Formula, Symmetry, System, Theory, Remark, Result, measured
Ba10Ge7O3, P-6m2, -, r²SCAN, -, density 5.19 g/cm³; energy above competing phases 40 meV/atom; cohesive energy 4.09 eV/atom, -
Hf2CuGa3, Cm, -, r²SCAN, -, volume 16.4 Å³/atom, -
PbLu2S4, Pnma, -, r²SCAN+rVV10, -, density 6.97 g/cm³; energy above competing phases -20 meV/atom; cohesive energy 5.37 eV/atom, "PbLu2S4 (phase not stated): density = 6.964 g/cm³ (orthorhombic, X-ray density)"
Ta8Os, R-3, -, r²SCAN+rVV10, -, bulk modulus 226 GPa, -
La3Ta2N6, I4/mmm, -, "r²SCAN, from the optical spectrum", -, plasma energy of the free electrons 2.84 eV, -
HfO2, Pca21, -, "G0W0@r²SCAN, with spin-orbit coupling where it matters, averaged at 300 K, over all directions", -, mean hole mass by G0W0 2.15 mₑ, -
pyrite-type MgSe2, -, "temperature: 300, mass of: Mg, mass: 60.0", "Boltzmann equation in r²SCAN, with Mg's mass set to 60", -, "share of the lattice thermal conductivity that is tunnelling between modes at 300 K by the Boltzmann equation in r2SCAN, with one element's mass changed 4.41 %; share of the heat-carrying phonons' scattering that is by four-phonon collisions at 300 K by the Boltzmann equation in r2SCAN, with one element's mass changed 8.0 %; free path beyond which half of the heat is carried at 300 K by the Boltzmann equation in r2SCAN, with one element's mass changed 32.5 nm; lattice thermal conductivity along a at 300 K by the Boltzmann equation in r2SCAN, with one element's mass changed 4.60 W/(m K); lattice thermal conductivity along b at 300 K by the Boltzmann equation in r2SCAN, with one element's mass changed 4.60 W/(m K); lattice thermal conductivity along c at 300 K by the Boltzmann equation in r2SCAN, with one element's mass changed 4.60 W/(m K)", -
In5P3S3, Pmm2, -, HSE, -, theoretical least direct gap 1.73 eV; theoretical band gap with spin-orbit coupling 1.73 eV, -
delta-strontium metasilicate, -, -, "HSE06, with r²SCAN's spin-orbit correction", -, theoretical band gap in the photodiode 6.19 eV, -
YCo4Ge6, I-42m, -, r²SCAN, -, magnetic moment 0.00 μB/atom, -
BaPd2Sb2 (2 0 1) surface, P4/nmm, -, r²SCAN, -, work function 4.09 eV, -
HfSe2, P-3m1, "temperature: 600, bands: hse06, carriers: electrons, doping: 19", "strained cells' levels (r²SCAN, without spin-orbit coupling)", -, electrons' deformation potential 3.1 eV, -
GeTeS, P21/c, -, r²SCAN+D4, -, density 4.24 g/cm³; energy above competing phases 35 meV/atom, GeTeS (α): density = 5.1 g/cm³
ordered GaSe0.75S0.25, P63mc, carriers: electrons, "HSE06 with spin-orbit coupling where it matters, at 300 K", -, density-of-states mass of the electrons in HSE06 1.22 mₑ, -
K3PaO4, Cmmm, -, HSE, -, magnetic moment 0.00 μB/atom, -
Cu2ZnSiSe3S, P1, pair: Cu Zn, a learned potential, -, "cost of the cheapest exchange of two atoms by a learned potential, in cells that it relaxed and DFT didn't 0.29 eV; height of the lowest other order in the smallest cells, or in any if it lies clearly below the crystal, by a learned potential, in cells that it relaxed and DFT didn't 7 meV per atom", -
ThNCl, P4/nmm, -, r²SCAN, -, lattice thermal conductivity along a at 300 K by the Boltzmann equation in r2SCAN 11.01 W/(m K); lattice thermal conductivity along b at 300 K by the Boltzmann equation in r2SCAN 11.01 W/(m K); lattice thermal conductivity along c at 300 K by the Boltzmann equation in r2SCAN 1.82 W/(m K); free path beyond which half of the heat is carried at 300 K by the Boltzmann equation in r2SCAN 14.7 nm; mean lattice thermal conductivity with one isotope of each element at 300 K by the Boltzmann equation in r2SCAN 8.02 W/(m K); share of the heat-carrying phonons' scattering that is by four-phonon collisions at 300 K by the Boltzmann equation in r2SCAN 10.2 %, -
RhAl2Si2, C2/m, -, r²SCAN, -, theoretical band gap 0.00 eV, -
NaH2AsO4·H2O, P212121, -, r²SCAN, -, volume 10.1 Å³/atom, NaAsH4O5 (P21/m): volume = 10.66 Å³/atom (diffraction)
Ag2CdGeTe4, I-4, -, QSGW, -, theoretical band gap 1.19 eV, -
LiSrBi, Pnma, -, G0W0 with spin-orbit coupling, -, theoretical band gap 0.97 eV, -
CuSi2P3, Cc, -, Boltzmann equation in r²SCAN, -, "ratio of the best direction's lattice thermal conductivity to the worst's at 300 K by the Boltzmann equation in r2SCAN 1.17; lattice thermal conductivity in its worst direction at 300 K by the Boltzmann equation in r2SCAN 22.62 W/(m K); mean width of the phonons, as a share of their frequency, in r2SCAN at 300 K 0.6 %; mean lattice thermal conductivity at 300 K by the Boltzmann equation in r2SCAN 24.54 W/(m K)", -
ordered CuGaSe1.5S0.5, C2, -, ensemble Monte Carlo (on r²SCAN's valleys corrected by HSE06), -, mean velocity of electrons over their first 50 nm at 100 kV/cm 3.78 10⁷ cm/s; drift velocity of electrons at 100 kV/cm 0.63 10⁷ cm/s, -
ScIn2Cl5, C2/c, -, r²SCAN+rVV10, -, "density-of-states mass of the electrons 3.43 mₑ; density-of-states mass of the holes 3.28 mₑ; electrons' least distance to the next band, among the states near their edge 0.07 eV; electron mass in the lightest direction 1.25 mₑ; electron mass in the heaviest direction 18.19 mₑ; distance from the electrons' edge to the other spin's 0.00 eV", -
CsCl-type LuZn, -, -, r²SCAN, -, bulk modulus 75 GPa, -
rock-salt calcium polonide, -, -, "a model fitted to full electron-phonon transport (PBEsol, on bands fitted to HSE06's, with spin-orbit coupling)", -, "best power factor with holes, as a mean over directions, by a model fitted to full matrix elements 7.0 μW/(cm K²)", -
pyrochlore Nd2Pt2O7, -, -, HSE, -, density 9.39 g/cm³; energy above competing phases -86 meV/atom, -
GdRhTe, F-43m, -, HSE, -, theoretical least direct gap 0.97 eV, -
chromium(II) orthosilicate, Fddd, -, Boltzmann equation in r²SCAN+U, without scattering by spins, ratio of the best direction's lattice thermal conductivity to the worst's at 300 K by the Boltzmann equation in r2SCAN+U 3.11; lattice thermal conductivity in its worst direction at 300 K by the Boltzmann equation in r2SCAN+U 6.75 W/(m K); mean lattice thermal conductivity in r2SCAN+U at 300 K 14.07 W/(m K), -
barium yttrium oxide, Pnma, -, PBE0, -, "electronic permittivity 3.80; lowest optical vibration at Γ 55 cm⁻¹; highest vibration at Γ, with the longitudinal shift 590 cm⁻¹", -
K2MnCr2Se6 (0 0 1) surface, C2/m, -, r²SCAN, may be polar, surface energy 0.76 J/m2, -
cuprite (cuprous oxide), -, temperature: 300, Boltzmann equation in the hybrid HSE06, -, "mean lattice thermal conductivity at 300 K by the Boltzmann equation in HSE06 8.06 W/(m K); lattice thermal conductivity in its worst direction at 300 K by the Boltzmann equation in HSE06 8.06 W/(m K); ratio of the best direction's lattice thermal conductivity to the worst's at 300 K by the Boltzmann equation in HSE06 1.00; mean width of the phonons, as a share of their frequency, at 300 K by the Boltzmann equation in HSE06 1.24 %; share of the lattice thermal conductivity that is tunnelling between modes at 300 K by the Boltzmann equation in HSE06 1.98 %", "thermal conductivity = 0.0558 W/(cm K) (299.6 K, 99.96% pure, large single crystal)"